First-principles data

Within DFT (r2SCAN), CsCl-type CsH (Pm-3m) is found to have an average volume per atom of 28 Å³ per atom. Measurements on CsH (Fm-3m) find a volume of 32.40 Å³/atom (diffraction).
Within DFT (r2SCAN), Ca18CrS19 (P-1) is found to have an average volume per atom of 23 Å³ per atom.
Within r2SCAN+rVV10, Zr2Ga2SiTe (Cmcm) is found to have an average volume per atom of 20 Å³ per atom.
tetragonal InNi6Y2 (I4_1/amd, #141) was studied in DFT (r2SCAN), where its average volume per atom equals 15 Å³ per atom.
orthorhombic CNd2Os2Sn (Immm, #71) was studied in DFT (r2SCAN), where its average volume per atom equals 22 Å³ per atom.
trigonal Cl6Li2Pt (P-31m, #162) was studied in r2SCAN+rVV10, where its average volume per atom equals 21 Å³ per atom.
Within DFT (r2SCAN), cubic Al4HoPr (F-43m, #216) is found to have an average volume per atom of 21 Å³ per atom.
tetragonal Al8CaRe4 (I4/mmm, #139) was studied in DFT (r2SCAN), where its average volume per atom equals 16 Å³ per atom.
La2NiIn (Cmcm) was studied in DFT (r2SCAN), where its average volume per atom equals 27 Å³ per atom.
CaAc3H11 (R3m) was studied in DFT (r2SCAN), where its average volume per atom equals 13 Å³ per atom.
orthorhombic NdPtSn (Pnma, #62) was studied in DFT (r2SCAN), where its average volume per atom equals 23 Å³ per atom.
rhombohedral BaBe2Ir (R-3m, #166) was studied in DFT (r2SCAN), where its average volume per atom equals 19 Å³ per atom.